First-principles data

AlSb in F-43m, (110) surface, 4.4 Å film | rVV10 | ionization potential (IP): 5.19 eV; vs lab value: ionisation energy = 5.22 eV ((110) face)